First-principles data

hexagonal Nb2FeAl3 (P6_3/mmc), (20-21) slab by r2SCAN → surface energy γ 2.13 J/m²
orthorhombic CuInSeS (I2_12_12_1) by GW (G0W0@r2SCAN) → calculated bandgap 0.39 eV [observed: CuInSeS (alloy, I-42d): band gap 1.2 eV]
monoclinic K2Cu(C2O4)2·4H2O (P2_1/c) by r2SCAN+rVV10 → bulk modulus K 26 GPa
orthorhombic perovskite SrNbO3, (101) slab by r2SCAN → vacuum work function 2.76 eV
LiMnPO4 (Cc) by r2SCAN+U → ρ 2.96 g/cc, ΔE vs. competing phases 34 meV/atom [observed: LiMnPO4 (lithiophilite, Pnma): density 3.5 g/cm³]
orthorhombic ZrTi2N (Cmmm) by r2SCAN → net magnetization 0.00 μB per atom
rhombohedral CaZr(BO3)2 (R-3) by r2SCAN → net magnetization 0.00 μB per atom
monoclinic K2Ca3Br8 (C2/m) by r2SCAN+rVV10 → atomic volume 35.7 Å³/atom
hexagonal ZrMn6Ge6 (P6/mmm) by r2SCAN+DMFT at 600 K with a fixed double counting → relative DMFT spectral weight of the magnetic ions at the poorer gap edge (taken as 0 for no gap or a gap set by a wide band) 0.00 %, site-averaged persistent magnetic moment μ_Mn in DMFT 1.72 μ_B
CePd2Ge2 (I4/mmm) by r2SCAN → ρ 8.69 g/cc, ΔE vs. competing phases -27 meV/atom, E_coh 4.83 eV per atom, N(E_F) 0.57 per eV per atom
orthorhombic MnGaB (Cmcm) by r2SCAN → formation enthalpy -0.15 eV per atom
tetragonal Cs2V3O8 (P4bm) by the RPA on the spins' coupling (on r2SCAN+U's orbitals) (remark: too small to rank the orders) → E_AFM − E_FM (RPA) 0.0 meV per magnetic atom